Computed values

Formula, Symmetry, Case, Theory, Remark, Result, experimental value
In2NAs, R3m, -, r²SCAN, -, density 6.149 g/cm³; mean distance to the nearest neighbour 2.297 Å; lattice constant a 3.888 Å; lattice constant c 19.72 Å; mean distance from the N site to its 4 nearest neighbours 2.277 Å, -
Sc2YAl3N6, P3m1, -, GGA-PBEsol, -, elastic constant C33 490.8 GPa; elastic constant C44 139.5 GPa; Poisson's ratio (Hill average) 0.231; longitudinal speed of sound in a polycrystal 9.383 km/s; transverse speed of sound in a polycrystal 5.547 km/s; elastic Debye temperature 842.5 K, -
In2AlP2As, I-4m2, -, GFN1-xTB (tight binding), without LO-TO splitting, highest zone-center phonon frequency 364 cm⁻¹, -
GeBiSe3, P-31m, -, SCAN+rVV10, -, formation energy -0.30 eV per atom, -
chalcopyrite beryllium silicon nitride, I-42d, -, PET-MAD-S 1.6 (machine-learned potential), -, volume 8.3 Å³ per atom, BeSiN2 (Pna21): volume 8.36 Å³/atom (diffraction)
Ti2TaLi, P4/mmm, -, GGA-PBEsol, doubtful: the cell is unstable against strain in DFT, elastic constant C11 44.08 GPa; elastic constant C12 83.60 GPa; elastic constant C13 45.98 GPa; elastic constant C33 41.42 GPa; elastic constant C44 39.37 GPa, -
CsZn2BO3Cl2, R32, -, GGA-PBEsol, -, lowest optical phonon at the zone centre (negative if imaginary) 35.56 cm⁻¹; mean electronic relative permittivity 2.579; long-wavelength refractive index (mean over directions) 1.606; birefringence (extraordinary less ordinary index) -0.003, -
ScTiRe4, F-43m, -, LDA+SOC, -, density of states within about 0.2 eV of the Fermi level 0.873 states/eV per atom, -
BaPtCd3, I4mm, -, r2SCAN+D3(BJ), -, formation energy -0.44 eV per atom, -
AgSbS, C2/m, at 6 GPa, LDA, without LO-TO splitting, highest zone-center phonon frequency 275 cm⁻¹, -
Na3MnH6, R-3, "(11-20)-plane biaxial strain: -3.6%, cell clamped out of plane", r²SCAN, without LO-TO splitting, highest zone-center phonon frequency 1869 cm⁻¹, -
NiZnGe, P4/nmm, -, GGA-PBEsol, -, "resistivity times mean free path, ρλ (in the basal plane) 8.350 10⁻¹⁶ Ω m²; resistivity times mean free path, ρλ (along c) 9.262 10⁻¹⁶ Ω m²; Poisson's ratio (Hill average) 0.345; longitudinal speed of sound in a polycrystal 4.737 km/s; transverse speed of sound in a polycrystal 2.303 km/s; elastic Debye temperature 320.7 K", -